DFT results

## AlF (P3, #143)
DFT (r2SCAN) results
atomic volume: 12.9 A^3/atom

## Ga₅BiP₄ (P1, #1)
r²SCAN+rVV10 results
atomic volume: 21.1 A^3/atom

## Ga₈C (P2₁/c, #14)
DFT (r2SCAN) results
atomic volume: 18.8 A^3/atom

## TiFeAs₂ (P-3m1, #164)
DFT (r2SCAN) results
atomic volume: 16.6 A^3/atom

## TiGe₂O₆ (Pbcn, #60)
r²SCAN+U results
atomic volume: 9.5 A^3/atom

## WMo2O7 (P-1)
r²SCAN+rVV10 results
atomic volume: 11.3 A^3/atom

## pyroxene-type BiGaO₃
DFT (r2SCAN) results
atomic volume: 14.0 A^3/atom

## Ag₂AlO(BO₃) (Pna2₁, #33)
DFT (r2SCAN) results
atomic volume: 13.2 A^3/atom

## WAsO₄ (C2/m, #12)
r²SCAN+rVV10 results
atomic volume: 13.8 A^3/atom

## ZrO₂ (C2/m, #12)
DFT (r2SCAN) results
atomic volume: 14.8 A^3/atom
measured: ZrO2 (P21/c): volume 11.73 Å³/atom (298 K, diffraction)

## Li2FeF4 (Cmmm)
r²SCAN+U results
atomic volume: 9.6 A^3/atom

## SrCuO (P4/nmm, #129)
DFT (r2SCAN) results
atomic volume: 16.2 A^3/atom

## La2V2Ge3 (Cmcm)
DFT (r2SCAN) results
atomic volume: 21.7 A^3/atom

## MgSiO₃ (Fddd, #70)
DFT (r2SCAN) results
atomic volume: 9.4 A^3/atom
measured: MgSiO3 (Pbca): volume 10.39 Å³/atom (diffraction)

## Ta₄Si (Cmcm, #63)
DFT (r2SCAN) results
atomic volume: 17.3 A^3/atom

## ScRhP (P-62m, #189)
DFT (r2SCAN) results
atomic volume: 15.1 A^3/atom

## ScZr3N5 (P-1)
DFT (r2SCAN) results
atomic volume: 13.2 A^3/atom

## Sc4N (P4/mmm)
DFT (r2SCAN) results
atomic volume: 19.3 A^3/atom

## InAlO3 (P63/mmc)
DFT (r2SCAN) results
atomic volume: 10.9 A^3/atom

## Ba₂La₂NiAs₄ (P2₁/c, #14)
DFT (r2SCAN) results
atomic volume: 29.6 A^3/atom

## Ni₃Pd₅Se₂ (P1, #1)
DFT (r2SCAN) results
atomic volume: 14.2 A^3/atom

## Y₂Sc₂ZrP₃ (P2₁/m, #11)
DFT (r2SCAN) results
atomic volume: 20.2 A^3/atom

## SnIr₂O₆ (R-3m, #166)
r²SCAN+rVV10 results
atomic volume: 12.0 A^3/atom

## ordered Bi₂Te₀.₅S₂.₅ (Pmn2₁, #31)
r²SCAN+rVV10 results
atomic volume: 26.7 A^3/atom